Computed values

Task: estimate the DFT code (LDA) result for As-doped Si(001) with +3% applied strain in Sb ambient (Δμ_Sb = −0.7 eV).
Answer: surface energy 1.14 J/m², clearing potential -0.957 eV, mean surface stress 0.354 N/m and distance to a phase boundary 0.22 eV

Q: What does r2SCAN give for the (110) SrBeO2 surface [I-42d]?
A: The surface energy is 0.40 J/m2.

Task: estimate the DFT code (r2SCAN) result for 900 °C-grown BAs + 35% BP alloy (anion share 0.6, Be dopant at 10^19.25 atoms/cm³).
Answer: acceptor level 0.0556 eV

Q: What does Quantum ESPRESSO (PBE, equivalent core) give for H3C–Si–O–Si–H dimers at +1.5% strain?
A: The O 1s shift is -0.81 eV and the Si 2p shift of the left atom is 1.22 eV.

Task: estimate the a learned potential, which relaxed it where DFT didn't result for KIrGe [Cmcm].
Answer: volume, as a learned potential alone relaxes it 29.05 Å³ per atom, formation energy, as a learned potential alone relaxes it -0.237 eV per atom and energy above rivals, as a learned potential alone relaxes it 27 meV per atom

Task: estimate the PBE result for the (100) Cu3Au-type La3In surface.
Answer: surface energy 0.79 J/m2

Task: estimate the HSE06 result for Zn3In2Se6 [R3].
Answer: computed band gap 1.89 eV

Q: What does r2SCAN+U give for MnV2O7 [C2/m]?
A: The volume is 13.1 Å³/atom.

Q: What does HSE (33% exact exchange) defect energies in mass action give for GaP:Zn (N_Zn = 10^20.1 cm⁻³, T_growth = 1000 °C, anion share = 0.6)?
A: The log10 of the holes per cm³ is 19.63, the log10 of the compensating charge per cm³ is 19.46 and the supersaturation is 0.0974 eV.

Q: What does r2SCAN give for Ca4Al6O12S [I-43m]?
A: The magnetic moment is 0.00 μB/atom.

Task: estimate the r2SCAN+rVV10 result for RbLaPt4 [P-3m1].
Answer: formation energy -0.63 eV/atom

Q: What does our DFT code (r2SCAN, Freysoldt) give for threefold vacancy beside two Sc in HfO2 at Δμ(O) = −2.8 eV?
A: The relaxation energy of the first electron is 1.06 eV, the optical depth of the first electron is 2.11 eV and the binding energy is 1.63 eV.

Task: estimate the r2SCAN result for NiS2 [Pnnm].
Answer: volume 15.6 Å³/atom
Measurements on NiS2 (Pa-3) find a volume of 15.24 Å³/atom (135 K, diffraction).

Q: What does r2SCAN+rVV10 give for LaAgTe2 [P3m1]?
A: The density is 6.16 g/cm³, the energy above competing phases is 75 meV/atom and the cohesive energy is 4.23 eV/atom.

Q: What does VASP (PBE, rigid bands) give for the Br–Si2–Cl film strained by +1% at an areal hole concentration of 1.65×10¹³ cm⁻²?
A: The Stark shift of the gap is 3 meV.

Task: estimate the r2SCAN result for BeAl2S4 [I-4].
Answer: formation energy -1.24 eV/atom

Q: What does r2SCAN give for Ag3AsS4 [Pmn21]?
A: The electronic permittivity by r2SCAN is 7.47.

Q: What does r2SCAN+rVV10 give for ZrSeS [P2/m]?
A: The volume is 32.3 Å³/atom.

Task: estimate the HSE06 result for α-Pb3V2O8.
Answer: computed least direct gap 4.05 eV

Task: estimate the r2SCAN+rVV10 result for Pb2(HF2)(PF6)F2 [P-1].
Answer: volume 12.8 Å³/atom

Task: estimate the r2SCAN+rVV10 result for K2ZrBr2Cl4 [C2/m].
Answer: formation energy -2.14 eV/atom

Task: estimate the PET-MAD corrected by r2SCAN, by classical dynamics result for Bi2ZnF8 [C2/m] (remark: an upper limit).
Answer: log10 of F's tracer diffusion coefficient (or its upper limit) at 800 K in the perfect crystal, in dynamics under a potential corrected by DFT -8.62 cm²/s and log ionic conductivity of F (or its upper limit) at 800 K in the perfect crystal -3.57 log₁₀ of S/cm

Q: What does r2SCAN give for the (001) RaAl2Ge2 surface [I4/mmm]?
A: The work function is 1.25 eV.

Q: What does r2SCAN+rVV10 give for Er2TeS2 [Immm]?
A: The density is 6.07 g/cm³ and the energy above competing phases is 6 meV/atom.

Task: estimate the PBEsol result for the neutral point defect V_O in KSrBi2O6 [Pmc21] (O-rich).
Answer: formation energy 1.03 eV

Task: estimate the PBEsol result for ScAlF6 [R-3].
Answer: volume 13.8 Å³/atom

Task: estimate the PBE result for Ba2Bi [P63/mmc].
Answer: volume 42.4 Å³/atom

Q: What does r2SCAN give for Zr2AsS2 [R-3m]?
A: The formation energy is -1.56 eV/atom.

Task: estimate the DFT code (LDA) result for the (111) surface of diamond strained by −2.5% and fully terminated with equal numbers of chlorine, fluorine and hydrogen atoms.
Answer: grafting energy 0.825 eV per site, ionisation potential 6.10 eV and electron affinity 1.96 eV

Q: What does golden-rule ionisation rates on PBE orbitals with energies matched to HSE06 give for Al3InAs4 (1.15 µm, 1e15 cm⁻³ doping)?
A: The electrons' ionisation threshold is 3.34 eV.

Q: What does r2SCAN+rVV10 give for Be9Te6Se2Br2 [P222]?
A: The formation energy is -0.64 eV/atom.

Q: What does r2SCAN give for the point defect H_i in PuIr4B4 [P42/n]?
A: The binding energy of one added H atom is -0.70 eV, the volume that one added H atom takes up is 2.6 Å³ and the change of the cell's net moment with one H atom added is 0.01 μB.